First-principles data

Q: What does PBEsol give for CdHgZnTe3 (space group Cm) (remark: doubtful: the gap is so narrow that the bands may be inverted)?
A: The mean electron mass is 0.03 electron masses.

Q: What does RPA@r²SCAN give for InLaS₂ (space group #160)?
A: The energy of formation is -1.61 eV per atom.

Q: What does rev-vdW-DF2 give for chalcopyrite GaLiSe₂?
A: The energy of formation is -0.90 eV per atom.

Q: What does r2SCAN give for InAl4N5 (space group R3m)?
A: The lattice constant a is 3.170 Å, the lattice constant c is 39.28 Å, the density is 4.268 g/cm³ and the mean distance to the nearest neighbour is 1.903 Å.

Q: What does r²SCANh+SOC give for Pb₂YSbO₆ (space group #12) (+1.5% shear, axes [001] and [010])?
A: The energy relative to the unstrained cell is 0.674 meV/atom and the shear stress is 1.011 GPa.

Q: What does LDA give for Au₂SiSe₃ (space group #44)?
A: The density of states within about 0.2 eV of the Fermi level is 0.316 states/eV per atom.

Experiment gives MgGeO3 (phase not stated) a refractive index of 1.759 (at 589 nm, greatest principal value).
Q: What does HSE06+BSE give for ilmenite-type MgGeO₃?
A: The refractive index at 589 nm with excitons is 1.908.

Q: What does PET-OMAD-S (machine-learned potential) give for Rb2NaP (space group P63/mmc) (-1.5% biaxial strain in the (0001) plane)?
A: The lowest optical phonon at the zone centre (negative if imaginary) is 46.65 cm⁻¹.

Measurements on unstrained TiO2 (P42/mnm) find a volume of 10.40 Å³/atom (diffraction).
Task: estimate the PBEsol result for TiO2-II (space group Pbcn) (+2.4% uniaxial strain along [010]).
Answer: volume 10.2 Å³ per atom

Q: What does MACE-MPA-0 (machine-learned potential) give for Ga₃In₂P₃Se₃ (space group #25) (remark: without LO-TO splitting)?
A: The top optical phonon is 341 cm⁻¹.

Task: estimate the r²SCAN+D3(BJ)-ATM result for CuLaO₂ (space group #194).
Answer: energy of formation -2.50 eV per atom

Task: estimate the HSE06 result for TiTaC₂ (space group #59).
Answer: volume 10.5 Å³ per atom

Task: estimate the LMBJ result for SnCaSSe (space group #25).
Answer: calculated band gap 0.39 eV

Q: What does TASK give for SnInAgS₄ (space group #82)?
A: The mean electron mass is 0.32 electron masses.

Q: What does WC give for HgZn5S3Se3 (space group P3m1)?
A: The volume is 22.2 Å³ per atom.

Q: What does HSE06 give for Tl2HSBr (space group P4mm)?
A: The energy of formation is -0.52 eV per atom.